Simulation summary

trigonal Ba₂CaTi₃O₉ [P-3m1] by SCAN => computed minimum direct band gap 2.369 eV
monoclinic H₂CdO₂, +2% uniaxial strain along [100] by GW (G₀W₀@PBE) => computed minimum direct band gap 3.351 eV
Sc2InN3 [P-3m1], -1% biaxial strain in the (10-10) plane by r²SCAN+D3(BJ) => computed minimum direct band gap 1.837 eV
MoS₂, two-dimensional crystal, +1% biaxial strain in its plane by LAK => computed minimum direct band gap 1.602 eV
marcasite-type FeSe₂ [Pnnm] by mBJ (remark: doubtful) => computed minimum direct band gap 1.498 eV
Mg2SnSiN4 [C2] by DFT-r2SCAN => computed minimum direct band gap 2.814 eV
tetragonal TaO₂Br [P4/mmm] by GW (G₀W₀@PBE) => computed minimum direct band gap 3.051 eV
GeSnO2, sheet by DFT (LDA) => computed minimum direct band gap 2.788 eV
InAlPAs [Pmm2], -0.5% uniaxial strain along [001] by HSE06@PBE => computed minimum direct band gap 1.841 eV
CuPt-ordered In₀.₅Al₀.₅P [R3m], -2.4% biaxial strain in the (0001) plane by HSE06@PBE => computed minimum direct band gap 2.368 eV; vs experiment: In0.5Al0.5P (alloy, F-43m): smallest direct gap = 2.61 eV (film, 6e+17 carriers per cm³, p-type cladding layer in laser structure, photoreflectance)
InGa2Al3N6 [P3m1], -2% uniaxial strain along [0001] by PBE0@PBE => computed minimum direct band gap 3.228 eV
Li8HfO6 [R-3], +2.4% biaxial strain in the (11-20) plane, other dimensions held by PW91 => computed minimum direct band gap 5.317 eV
rhombohedral Y₂Sc₂Al₃N₇ [R-3m] by DFT-PBE => computed minimum direct band gap 1.313 eV
orthorhombic Pd₃Nb₂S₈ [Pbam], -2.25% biaxial strain in the (001) plane by r²SCANh => computed minimum direct band gap 1.462 eV
Ti3GeO8 [P3m1], +2% biaxial strain in the (11-20) plane by PBE0 => computed minimum direct band gap 5.677 eV
rhombohedral GaBP₂ [R3m], -0.8% biaxial strain in the (0001) plane by HSE06@PBE => computed minimum direct band gap 2.070 eV
cubic C [Fd-3m], -3% uniaxial strain along [001] by HSE06@PBE => computed minimum direct band gap 6.347 eV; vs experiment: unstrained C (diamond, Fd-3m): smallest direct gap = 7.3 eV (298 K)
triclinic ordered TiSi₀.₅Ge₀.₅N₂O [P1] by DFT-PBEsol => computed minimum direct band gap 2.568 eV
monoclinic ordered GaP₀.₇₅As₀.₂₅ [Cm], +3% uniaxial strain along [010] by WC => computed minimum direct band gap 0.824 eV
cubic ordered Mg₀.₅Zn₀.₅Ga₂O₄ [F-43m] by PBE0@PBE => computed minimum direct band gap 5.465 eV; vs experiment: Mg0.5Zn0.5Ga2O4 (alloy, Fd-3m): band gap = 4.75 eV (optical absorption)
wurtzite SiC, +2.4% biaxial strain in the (10-10) plane, other dimensions held by PBE0@PBE => computed minimum direct band gap 5.609 eV; vs experiment: unstrained SiC (3C, F-43m): smallest direct gap = 6.0 eV (298 K)
orthorhombic Bi₂WO₆ [Aea2], +1.6% uniaxial strain along [001], other dimensions held by HSE06@PBE => computed minimum direct band gap 3.555 eV
tetragonal InBN₂ [P-4m2], +1% uniaxial strain along [110] by GW (G₀W₀@PBE) => computed minimum direct band gap 1.403 eV
monoclinic CuC₅N₃H₄S [P2₁] by r²SCAN+D3(BJ) => computed minimum direct band gap 1.470 eV